Calculated properties

MnPdGa (space group P63/mmc) by r2SCAN -> shear modulus μ 48 GPa, elastic modulus (E) 129 GPa
SrNi2(PO4)2 (space group R-3) by r2SCAN+U -> average volume per atom 11.2 A^3/atom [measured: SrNi2(PO4)2 (P-1): volume 11.50 Å³/atom (diffraction)]
MoO(PO4) (space group P4/n) by r2SCAN+U -> average volume per atom 11.7 A^3/atom [measured: MoO(PO4) (Cc): volume 12.23 Å³/atom (300 K, diffraction)]
Ho2CrO5 (space group Pnma) by r2SCANh -> crystallographic density Dx 7.50 g/cm^3
CsCd4Fe5S12 (space group P1) by r2SCAN -> crystallographic density Dx 3.91 g/cm^3, energy relative to the most stable decomposition products 62 meV atom⁻¹, atomisation energy per atom 3.59 eV atom⁻¹
Na4WSe4S (space group P212121) by r2SCAN -> calculated energy band gap 1.24 eV
Ba3YInSb4 (space group P-43n) by r2SCAN -> average volume per atom 38.2 A^3/atom
BaCr2Te4 (space group P21/m) by r2SCAN (remark: the magnetic order is undecided) -> maximum on-site magnetic moment 3.21 μB, magnetization 0.00 T, ferromagnetic stabilization energy relative to the lowest competing magnetic order -1 meV per magnetic atom
Ni4Ge3Si (space group P21/m) by PBEsol+DMFT at 600 K with a fixed double counting -> magnetic-ion contribution to the states at the poorer edge of the DMFT gap (0 if there is no gap or a wide band sets it) 0.00 %
Cu3Al2O6 (space group C2/m) by r2SCAN+U -> magnetic moment per atom 0.00 μB/atom
CaIr2O5 (space group Cmc21) by r2SCAN -> heat of formation -1.50 eV atom⁻¹
wurtsalt ZnZrN2 by HSE06 -> calculated energy band gap 3.21 eV